RPBE gives tetragonal CeCoIn5 in P4/mmm a shear modulus (isotropic average) of 35.9 GPa, a Young's modulus of a randomly oriented polycrystal of 89.3 GPa, an orientation-averaged Poisson's ratio of 0.243, a second-order elastic constant C11 of 107 GPa, a second-order elastic constant C12 of 30.8 GPa and a second-order elastic constant C13 of 34.5 GPa. r2SCAN+rVV10, Reuss's bound, as under hydrostatic pressure gives BaV2O6·H2O in P212121 a bulk modulus B_0 of 34 GPa. In the lab, AgF (Fm-3m) shows a = 4.93 Å (NaCl type). BLYP gives B1 AgF a length of lattice vector a of 5.105 Å. B3LYP predicts that α-BaZn2As2 in Pnma (on the r2SCAN structure) has a calculated min. direct gap of 1.29 eV. r2SCAN predicts that tetragonal CeCu2Si2 in I4/mmm has a cohesive energy per atom of 4.83 eV atom⁻¹. Experiment gives HgGa2Se4 (I-4) a = 5.715, c = 10.78 Å (defect chalcopyrite, 298 K). BLYP gives defect chalcopyrite HgGa2Se4 a length of lattice vector a of 6.042 Å and a c-axis lattice parameter of 11.272 Å. In the lab, GeS2 (P21/c) shows a = 6.695, b = 16.037, c = 11.423 Å (monoclinic layered, single crystal, 300 K, single-crystal X-ray diffraction, on the paper's own axes). PBEsol gives beta-GeS2 a length of lattice vector a of 6.736 Å, a b of 16.211 Å, a c-axis lattice parameter of 11.806 Å and a crystallographic angle β of 90.95 deg. In experiments on YbB6 (Pm-3m), a = 4.14 Å (cubic). optB86b-vdW predicts that cubic YbB6 in Pm-3m has a length of lattice vector a of 4.113 Å.